DFT results

We ran r²SCAN+rVV10 on Na2PbHgCl6 in R3 and found that its calculated band gap is 2.75 eV. We ran HSE on Y6CTe3Se2 in C2/m and found that its calculated band gap is 0.00 eV. When CaMnIn4O8 in R3m is calculated with r²SCAN+U, the calculated band gap is 0.00 eV. When Cs3MnZr7Cl20 in R-3c is calculated with HSE, the calculated band gap is 1.99 eV. Measurements on Ag5SbS4 (Cmc21) find a band gap of 1.62 eV (stephanite, powder, diffuse reflectance spectroscopy). When Ag5SbS4 in Cmc21 is calculated with HSE, the calculated band gap is 1.56 eV. We ran HSE on Li2CaAu2As2 in R-3m and found that its calculated band gap is 0.00 eV. We ran r²SCAN+rVV10 on C10H19NO in P21 and found that its calculated band gap is 5.19 eV. When LuNi2SiH in Cmcm is calculated with HSE, the calculated band gap is 0.00 eV. We ran HSE on Ce2N2H in P-3m1 and found that its calculated band gap is 0.00 eV. When Fe2CoPt4Cu in P4mm is calculated with HSE, the calculated band gap is 0.00 eV. We ran HSE on CaAs2O6 in C2/c and found that its calculated band gap is 4.89 eV. When Ba2SeF2 in I4/mmm is calculated with HSE, the calculated band gap is 3.84 eV. As measured, Mg2Si (Fm-3m) has a band gap of 0.77 eV (extrapolated to 0 K). When Mg2Si in Fm-3m is calculated with HSE, the calculated band gap is 0.56 eV. We ran r²SCAN on Ba2RuIrGa6 in Fm-3m and found that its calculated band gap is 0.00 eV. When AgIn4AlTe8 in P-42m is calculated with HSE, the calculated band gap is 1.21 eV. When VOs in Pm-3m is calculated with r²SCAN, the calculated band gap is 0.00 eV. Experimentally, BaTeO3 (P21/m) has an optical gap of 3.8 eV (from a Tauc plot for direct transitions, at an unstated temperature, by diffuse reflectance, on a powder). When barium tellurite (BaTeO3) in P21/m is calculated with GW (G0W0 from r²SCAN), the calculated band gap is 4.87 eV. When CoReF6 in R-3 is calculated with HSE, the calculated band gap is 3.97 eV. We ran r²SCAN on Rh6PdPt2 in P42/mnm and found that its calculated band gap is 0.00 eV. We ran HSE on K3La(PO4)2 in P21/m and found that its calculated band gap is 6.83 eV. We ran r²SCAN on SrPtWO6 in P312 and found that its calculated band gap is 2.22 eV. We ran HSE on AlTa3N4 in Pm-3m and found that its calculated band gap is 0.00 eV. When HfCl2F2 in P2/c is calculated with HSE, the calculated band gap is 5.99 eV. We ran HSE on Li4Au2PbSn in P-4m2 and found that its calculated band gap is 0.00 eV.